PET-OMat-S+D3(BJ) (machine-learned potential) gives Mo2SSe2Te [Pm] (remark: without LO-TO splitting) a highest Γ-point phonon frequency of 429 1/cm. PET-OMat-S (machine-learned potential) predicts that a two-dimensional crystal of BiBr$_3$ (remark: without LO-TO splitting) has a highest Γ-point phonon frequency of 175 1/cm. DFT (LDA) gives wurtzite BP [P63mc] (remark: without LO-TO splitting) a highest Γ-point phonon frequency of 824 1/cm. In the lab, BP (zinc blende, F-43m) shows a highest zone-centre phonon of 794 cm⁻¹ (300 K, Raman scattering). DFT-PBE gives HfTa3C4 [Pm-3m] (remark: without LO-TO splitting) a highest Γ-point phonon frequency of 647 1/cm. DFT-PBEsol gives wurtzite BeO [P63mc] (remark: without LO-TO splitting) a highest Γ-point phonon frequency of 871 1/cm. When BeO (P63mc) is measured, the highest zone-centre phonon is 1097 cm⁻¹ (bromellite, Raman). MACE-MPA-0 (machine-learned potential) predicts that ordered Cd$_{0.5}$Zn$_{0.5}$Se [P3m1] (remark: without LO-TO splitting) has a highest Γ-point phonon frequency of 190 1/cm. GFN1-xTB (tight binding) predicts that WC-type VN (uniaxial ε_[1$\bar{1}$00] = +3%, ε$_⊥$ = 0) (remark: without LO-TO splitting) has a highest Γ-point phonon frequency of 392 1/cm. DFT-PBE gives BaCd2P2 [P-3m1] (-1.6% biaxial strain in the (0001) plane) (remark: without LO-TO splitting) a highest Γ-point phonon frequency of 248 1/cm. Experimentally, unstrained BaCd2P2 (P-3m1) has a highest zone-centre phonon of 262 cm⁻¹ (powder, Raman). EAM (force field) gives Co$_{12}$W$_2$TaTi [Amm2] (remark: without LO-TO splitting) a highest Γ-point phonon frequency of 327 1/cm. MACE-MPA-0 (machine-learned potential) predicts that InCaRbP$_2$ [P$\bar{4}$m2] ((001) plane strained biaxially by -2.4%) (remark: without LO-TO splitting) has a highest Γ-point phonon frequency of 283 1/cm. DFT-PBEsol predicts that HgMg$_2$SeTe$_2$ [I$\bar{4}$m2] (remark: without LO-TO splitting) has a highest Γ-point phonon frequency of 272 1/cm. DFT-PBEsol predicts that antifluorite Ir$_2$P (remark: without LO-TO splitting) has a highest Γ-point phonon frequency of 345 1/cm. DFT-PBEsol gives NaCl-type CeO (remark: without LO-TO splitting) a highest Γ-point phonon frequency of 377 1/cm. DFT-r2SCAN predicts that Zn2SSe [P3m1] (-0.5% biaxial strain in the (0001) plane) (remark: without LO-TO splitting) has a highest Γ-point phonon frequency of 303 1/cm. DFT-PBE predicts that Al$_4$CuRu [P4/nmm] ((001) plane strained biaxially by +2%) (remark: without LO-TO splitting) has a highest Γ-point phonon frequency of 332 1/cm. rigid-ion Morse (force field) predicts that Ti$_2$SrBaO$_6$ [Amm2] ((001) plane strained biaxially by +2.4%) (remark: doubtful; without LO-TO splitting) has a highest Γ-point phonon frequency of 681 1/cm.